At the r2SCAN level, Co$_{2}$Ni$_{2}$SnSi$_{7}$ (Fmm2) shows an E$_{form}$ of -0.29 eV per atom. At the PBE level, Ruddlesden-Popper barium orthostannate (I4/mmm) ((001)-plane biaxial strain: -2.4%) shows an a of 4.109 Å, a c of 13.64 Å, a mass density of 6.594 g/cm³, a mean nearest-neighbor separation of 2.257 Å, a shortest Sn–X distance (X in the first shell) of 2.054 Å and a distance from tin to the furthest atom in its first coordination sphere of 2.114 Å. Measurements on Ba2SnO4 (I4/mmm) find a density of 6.4 g/cm³ (nanostructure, experimental, nanocrystalline powder, hydrostatic in toluene). Measurements on unstrained Ba2SnO4 (I4/mmm) find a = 4.13, c = 13.27 Å. According to PBEsol, GaBPSb (P3m1) (+1.6% biaxial strain in the (10-10) plane) has a theoretical lowest direct bandgap of 0.789 eV. According to PET-OMat-S (machine-learned potential), Pt$_{3}$NiGeSi$_{3}$ (Pm) (under 16 GPa pressure) has an atomic volume of 13.8 Å^3/atom. According to CHGNet 0.3.0 (machine-learned potential), Ge3Si5 (Cmm2) (at 2 GPa) has an atomic volume of 21.1 Å^3/atom. According to PBEsol, LiNbNCl (P-6m2) (at 6 GPa) has an atomic volume of 12.1 Å^3/atom. At the r2SCAN level, Y$_{3}$Sc$_{4}$N$_{7}$ (Cm) ((001)-plane biaxial strain: -3%, cell clamped out of plane) shows a total energy per atom referenced to zero strain of 37.59 meV atom⁻¹ and an average in-plane stress (tensile positive) of -16.25 GPa. At the MACE-MPA-0 (machine-learned potential) level, BaSrSb$_{4}$O$_{12}$ (P2/m) ((001)-plane biaxial strain: -2.25%) shows an atomic volume of 15.3 Å^3/atom. At the AM05 level, Zr$_{3}$Ag$_{3}$Hg$_{2}$ (Pmm2) shows an electronic density of states near the Fermi level (within about 0.2 eV) of 0.615 states/eV per atom. At the Stillinger-Weber (force field) level, ordered ZnS$_{0.625}$Se$_{0.375}$ (P3m1) shows an atomic volume of 21.0 Å^3/atom. According to LDA, TiAg$_{3}$ (Pm$\bar{3}$m) has a magnetic moment per atom of 0.45 μ_B/atom. According to PBEsol, Al$_{3}$In$_{2}$P$_{3}$Sb$_{2}$ (Cm) has a mass density of 4.184 g/cm³, a mean nearest-neighbor separation of 2.470 Å, an a of 13.83 Å, a length of lattice vector b of 4.175 Å, a c of 10.20 Å and a cell angle beta (conventional cell) of 119.4 deg. At the PBEsol level, tantalum monocarbide (P3m1) shows an a of 3.399 Å, a c of 27.42 Å, a mass density of 11.68 g/cm³, a mean nearest-neighbor separation of 2.067 Å and a minimum pair distance r$_{min}$ around Ta sites of 2.053 Å. Experiment gives TaC (NaCl type, Fm-3m) a density of 14.5 g/cm³ (X-ray density). At the RPBE level, ZnTe (F-43m) (-1.6% uniaxial strain along [001]) shows a theoretical electronic band gap of 1.03 eV. In the lab, unstrained ZnTe (cubic, F-43m) shows a band gap of 2.2 eV (298 K). According to PBEsol, ordered Sn$_{0.75}$Ge$_{0.25}$O$_{2}$ (P2) has an atomic volume of 11.3 Å^3/atom. At the PBE level, LiC (P63/mmc) shows an atomic volume of 11.8 Å^3/atom. Experiment gives LiC (Immm) a volume of 11.99 Å³/atom (diffraction). According to PBEsol, InSr2NbO6 (P4/mmm) has a mass density of 5.821 g/cm³, a mean nearest-neighbor separation of 2.143 Å, an a of 4.073 Å, a c of 8.237 Å and a ⟨d⟩ from the Sr site to its 12 NNs of 2.901 Å. According to PBEsol, In5GaAs6 (P31m) has an atomic volume of 27.2 Å^3/atom. According to PBEsol, NiPtSi$_{2}$ (P2$_{1}$) (under 12 GPa pressure) has a N(E$_{F}$) of 0.183 states/eV per atom. At the rev-vdW-DF2 level, cubic perovskite SrTaO3 (Pm-3m) (remark: doubtful) shows an electronic density of states near the Fermi level (within about 0.2 eV) of 0.227 states/eV per atom. According to LDA+U, PZT 50/50 (P4/mmm) (remark: doubtful) has an electron band mass of 0.89 mₑ. At the r2SCAN level, PbSi$_{5}$Ge$_{6}$ (P3m1) (remark: doubtful: it includes the strain energy of another functional's geometry) shows an E$_{form}$ of 0.13 eV per atom. According to PET-OMat-S (machine-learned potential), Sn5Si3C4 (Pm) has a G$_{VRH}$ of 51.85 GPa and a Young's modulus E in the Hill approximation of 129.5 GPa. At the PET-MAD-S 1.6 (machine-learned potential) level, HfTiIr$_{2}$Si$_{4}$ (Pm) ((001)-plane biaxial strain: -1%) shows an atomic volume of 14.8 Å^3/atom. According to PBE, Ta$_{3}$V$_{3}$Sb$_{2}$ (Pmm2) has an E$_{form}$ of -0.09 eV per atom. According to LDA, MnFe2Al (I4/mmm) (-0.75% biaxial strain in the (100) plane) (remark: doubtful: the gap is so narrow that the bands may be crossed or inverted) has a theoretical electronic band gap of 0.05 eV. According to TASK, wurtzite aluminium phosphide has a theoretical lowest direct bandgap of 3.806 eV. As measured, AlP (zincblende, F-43m) has a smallest direct gap of 3.63 eV (4 K, optical). At the r2SCAN level, Sn$_{2}$Pb$_{3}$Si$_{3}$ (P3m1) (under 2 GPa pressure) shows an electronic density of states near the Fermi level (within about 0.2 eV) of 0.257 states/eV per atom. At the PET-OMAD-S (machine-learned potential) level, CaSrSn$_{2}$O$_{6}$ (P4/mmm) (under 12 GPa pressure) shows a softest optical mode frequency at q = 0 (negative if unstable) of -226.4 1/cm. At the PBEsol level, SnSi5C6 (P3m1) shows a harmonic mean of the directional hole effective masses of 0.608 mₑ. At the SevenNet-0 (machine-learned potential) level, Hf4TiCN4 (R3m) (-4.5% biaxial strain in the (10-10) plane) shows a total energy per atom referenced to zero strain of 61.50 meV atom⁻¹ and an average in-plane stress (tensile positive) of -20.66 GPa. At the r2SCAN+D3(BJ) level, TaNbW2S8 (P1) (-1% biaxial strain in the (100) plane) (remark: doubtful: the average over energy may be far from the value at the Fermi level itself, and can even change the other way) shows an electronic density of states near the Fermi level (within about 0.4 eV) of 0.383 states/eV per atom.